- TiGeNbTe4 (space group P-1, #2): r2SCAN+rVV10 V/N 26 A^3/atom
- Pd2SeS (space group Cccm, #66): r2SCAN+rVV10 V/N 18 A^3/atom
- MnGa3As4 (space group I-42m, #121): r²SCAN V/N 23 A^3/atom
- Y2NiSiO6 (space group C2/c, #15): r2SCAN+U V/N 13 A^3/atom
- B2O3 (boron trioxide) (space group Cc, #9): r2SCAN+rVV10 V/N 14 A^3/atom; vs experimental value: B2O3 (P3121): volume 9.05 Å³/atom (diffraction)
- NiGeO3 (space group Pna21, #33): r2SCAN+U V/N 10 A^3/atom
- CoMoF5 (space group P-1, #2): r2SCAN+U V/N 14 A^3/atom
- TiGa3Si2 (space group Pmma, #51): r²SCAN V/N 17 A^3/atom